First-principles data

r2SCAN meta-GGA predicts that elemental silicon-III(1 1 0) surface (9.3 Å slab, dangling bonds saturated with H) has a calculated direct band gap of 0.589 eV. In experiments on bulk Si (Ia-3), the band gap is 0.03 eV (far-infrared transmission).
HSE06 hybrid DFT gives BaSr2O3(1 0 0) surface [Immm] (5.5 Å thin film) a calculated direct band gap of 1.987 eV.
r2SCAN meta-GGA gives YAgSe2(1 0 0) surface [P-421m] (6.6 Å thin film) a calculated direct band gap of 2.644 eV.
HSEsol predicts that the (0 0 1) surface of SrSeO4 (strontium selenate) [Cmcm] (11.3 Å thin film) has a calculated direct band gap of 6.225 eV.
HISS predicts that Ga3Al2P4Sb(11-20) surface [R3m] (3.9 Å thin film) has a calculated direct band gap of 2.829 eV.
HSE06 hybrid DFT predicts that CaH2PbO2Br2(0 1 0) surface [Cm] (7.8 Å thin film) has a calculated direct band gap of 4.447 eV.
HSE12s gives Sc4TiO4Se4 [C2/m] a calculated direct band gap of 0.906 eV.
DFT-LDA gives SnZrBr6 [R-3] a calculated direct band gap of 1.817 eV.